We ran LDA on Al4C2Sn [R3m, No. 160] (at 4 GPa) and found that its density of states within about 0.2 eV of the Fermi level is 0.221 states/eV per atom. We ran PBE+D3(BJ) on MoReS3Se [P-6m2, No. 187] (+2% biaxial strain in the (0001) plane) and found that its volume is 18.0 Å³ per atom. When ordered BiSbSe1.5Te1.5 [R3m, No. 160] (-3% biaxial strain in the (0001) plane) is calculated with PBE+D3(BJ) (remark: doubtful: the gap is so narrow that the bands may be inverted), the electron effective mass is 0.13 electron masses. Experimentally, TlInTe2 (I4/mcm) has a volume of 32.28 Å³/atom (diffraction). We ran LDA on tetragonal thallium indium telluride [I4/mcm, No. 140] and found that its volume is 30.0 Å³ per atom. When ordered Sn0.4Si0.1Ge0.5 [Imm2, No. 44] (+3% biaxial strain in the (001) plane, other dimensions held) is calculated with GFN1-xTB (tight binding), the energy relative to the unstrained cell is 21.22 meV/atom and the mean in-plane stress, positive in tension is 3.821 GPa. When ordered Si0.5Ge0.25Sn0.25 [R3m, No. 160] (+2.4% uniaxial strain along [1-100]) is calculated with GFN1-xTB (tight binding) (remark: without LO-TO splitting), the highest zone-center phonon is 377 cm⁻¹. When ordered Ga0.4Al0.6As [I-4m2, No. 119] (-1.6% biaxial strain in the (001) plane) is calculated with GGA-PBE, the electron effective mass is 0.08 electron masses. We ran GGA-PBEsol on Co9Cu5 [P3m1, No. 156] and found that its formation energy is 0.08 eV per atom.